Sc4Ti2CO3N2 (P-3m1) by r²SCAN => mean atomic volume 10.7 Å³ per atom
BaMgZrTe4 (I-4) by r²SCAN+rVV10 => mean atomic volume 38.1 Å³ per atom
CoGeS4 (P1), no spin by r²SCAN+rVV10 => mean atomic volume 18.2 Å³ per atom
ZrAg4As3 (Pm) by r²SCAN+rVV10 => mean atomic volume 18.4 Å³ per atom
GdInO2 (C2/m) by r²SCAN => mean atomic volume 16.5 Å³ per atom
PtSi3 (P4/mbm) by r²SCAN => mean atomic volume 15.5 Å³ per atom
La3Cu2InO9 (P-3c1) by r²SCAN+U => mean atomic volume 12.4 Å³ per atom
Cu5InSe4 (P1) by r²SCAN+rVV10 => mean atomic volume 19.4 Å³ per atom
Ti15FeC16 (Im-3m) by r²SCAN => mean atomic volume 10.0 Å³ per atom
Y2Mn2Te5 (Cm) by r²SCAN+rVV10 => mean atomic volume 33.0 Å³ per atom
CoTi2WN5 (Cm) by HSE => mean atomic volume 10.1 Å³ per atom
Sr5GeP2 (P212121) by r²SCAN => mean atomic volume 31.7 Å³ per atom
GaSnF7 (P-1) by r²SCAN+U+rVV10 => mean atomic volume 11.6 Å³ per atom
HfMo2Mn (P1) by r²SCAN => mean atomic volume 17.3 Å³ per atom
Gd2NbO5 (P4mm) by r²SCAN => mean atomic volume 16.6 Å³ per atom
KAl3Si (I4mm) by r²SCAN => mean atomic volume 21.5 Å³ per atom
MgScSbO5 (P-1) by r²SCAN+rVV10 => mean atomic volume 11.5 Å³ per atom
Fe4Co8Al3P (R-3m) by r²SCAN => mean atomic volume 11.2 Å³ per atom
Zr3O5(O2) (P21/c) by r²SCAN+rVV10 => mean atomic volume 10.8 Å³ per atom
NaMg2AlS4 (I-4) by r²SCAN+rVV10 => mean atomic volume 22.6 Å³ per atom
LaFe2SbO6 (Cmc21) by r²SCAN => mean atomic volume 12.3 Å³ per atom
Hf2TeO6 (P21/c) by r²SCAN+rVV10 => mean atomic volume 12.2 Å³ per atom
Zn4SiN4 (Cmc21) by r²SCAN => mean atomic volume 13.2 Å³ per atom
W3Al (Pm-3n) by r²SCAN => mean atomic volume 15.3 Å³ per atom
MnPdZn (P4/mmm) by r²SCAN => mean atomic volume 14.3 Å³ per atom
Sc2Si (I4/mmm) by r²SCAN => mean atomic volume 20.4 Å³ per atom
Mn2Ga5 (P4/mbm) by r²SCAN => mean atomic volume 14.8 Å³ per atom; vs lab value: volume 15.19 Å³/atom (293 K, diffraction)
Nb4V3Mn11 (P4/mmm) by GGA-PBEsol => mean atomic volume 12.4 Å³ per atom
Ba2SmMgN3 (Pc) by r²SCAN => mean atomic volume 19.9 Å³ per atom
Ni2MnSe3 (Pmmn) by r²SCAN+rVV10 => mean atomic volume 20.0 Å³ per atom
Ca3Ti3Cu4 (Pmmn) by r²SCAN => mean atomic volume 21.5 Å³ per atom
tricopper silicide (Pm-3m), non-spin-polarized by r²SCAN => mean atomic volume 11.6 Å³ per atom